Computed values

Formula & Symmetry & System & experiment & Functional & Result \\
\hline
Ba2 Fe1 In1 O5 & Cmc2$_{1}$, no. 36 & at 300 K & - & r2SCAN+U & κ$_{L}$,a 3.7 W m⁻¹ K⁻¹; b-direction phonon thermal conductivity k$_{ph}$ 1.6 W m⁻¹ K⁻¹; lattice thermal conductivity along the c axis 1.9 W m⁻¹ K⁻¹ \\
alpha-BeI2 & Ibam & at 300 K & - & r2SCAN+rVV10 & κ$_{L}$,a 0.52 W m⁻¹ K⁻¹; b-direction phonon thermal conductivity k$_{ph}$ 0.52 W m⁻¹ K⁻¹; lattice thermal conductivity along the c axis 3.4 W m⁻¹ K⁻¹ \\
Ba1 Ge1 P2 & I-42d, no. 122 & at 300 K & - & r2SCAN+rVV10 & lattice thermal conductivity 1.6 W m⁻¹ K⁻¹; lattice thermal conductivity κ$_{pure}$ of isotopically pure material 1.7 W m⁻¹ K⁻¹; κ$_{L}$ at 100 nm grain size 1.2 W m⁻¹ K⁻¹; lattice component of thermal diffusivity 1.1 mm²/s; C$_{V}$/V 1.48 MJ/(m³ K); anharmonic phonon linewidth as a percentage of phonon frequency (weighted by heat capacity) 2.7 \\
wurtzite InAs & P63mc & at 300 K & InAs (P63mc): thermal conductivity 14 W/(m K) (nanostructure, 70 nm, along c, 295 K, 3-omega on suspended single nanowires) & r2SCAN+rVV10 & κ$_{L}$,a 24 W m⁻¹ K⁻¹; b-direction phonon thermal conductivity k$_{ph}$ 24 W m⁻¹ K⁻¹; lattice thermal conductivity along the c axis 25 W m⁻¹ K⁻¹ \\